With r²SCAN, we obtain for Ta4NbIr5 (P4/mmm) an energy of formation of -0.63 eV per atom.

Calculations on W3Mo3TaNb2 (Cm) with r2SCAN-L yield a density of states within about 0.4 eV of the Fermi level of 0.502 states/eV per atom.

With vdW-DF-cx, we obtain for neutral hydrogen at an interstitial site in Ni6PtCo (P-6m2) (24-atom supercell) a density of states within about 0.4 eV of the Fermi level of 1.464 states/eV per atom, a spin polarisation near the Fermi level of -64.28 %, a net spin moment of the cell of 17.35 μB and a largest spin moment on one atom of 1.792 μB.

With HSE06, we obtain for a neutral In vacancy in In3Sn (Pm-3m) (32-atom cell, In-rich) (remark: doubtful: it includes the strain energy of another functional's geometry) a defect formation energy of 0.23 eV.

With r²SCAN, we obtain for Cu2Ge3O8 (C2/m) (remark: not the ground state) a mean electron mass of 3.82 electron masses.

Calculations on an ultrathin sheet of AlCl3 (aluminum chloride) with HISS yield a calculated widest gap near the Fermi level of 7.998 eV and a calculated gap between filled and empty levels of 7.998 eV.

With r²SCAN, we obtain for In4Hf3 (P4/mbm) a lattice constant a of 10.21 Å, a lattice constant c of 3.118 Å, a density of 10.16 g/cm³, a mean distance to the nearest neighbour of 3.050 Å and a shortest distance between two atoms of 3.040 Å.

With PBEsol, we obtain for a silicon dopant on a gallium site (site 1 of 2) in ordered Ga0.4Al0.6P (R3m) (x_Si = 25%) a calculated gap between filled and empty levels of 0.000 eV.

Calculations on BiInRb2I6 (Fm-3m) with r2SCAN-L yield a volume of 49.3 Å³ per atom.

With HSE06, we obtain for the (10-10) surface plane of 2H-copper aluminum oxide (7.4 Å slab) an electron affinity of 2.67 eV.

With LDA, we obtain for a magnesium dopant on an aluminum site in MoSi2-type AlAu2 (I4/mmm) (1 of 9 replaced) a density of states within about 0.4 eV of the Fermi level of 0.239 states/eV per atom.

With PBEsol, we obtain for the (10-10) surface plane of Fe3Sc2Si (P63/mmc) (12.7 Å slab) a net moment of 0.72 μB per atom.

Calculations on a cadmium dopant on a gold site in Au2NaK3Sb2 (Pm) (1 of 8 replaced) with r²SCAN (remark: doubtful) yield a substitution energy of 0.88 eV.

As measured, Y2O3 (Ia-3) has an optical gap of 5.61 eV (polycrystal, Tauc analysis of the UV absorption edge). Calculations on monoclinic yttrium oxide (C2/m) with r2SCAN50 yield a calculated widest gap near the Fermi level of 8.956 eV and a calculated gap between filled and empty levels of 8.956 eV.

Calculations on a neutral vacancy on the fluorine sublattice (5-fold site) in ZnFr2F5 (P4/mmm) (32-atom supercell) with r²SCAN yield a density of states within about 0.4 eV of the Fermi level of 0.554 states/eV per atom.

Calculations on Zr substituting for Hf in HfPdSi (Pnma) (1 in 16) with HSE06 yield a substitution energy of -0.22 eV.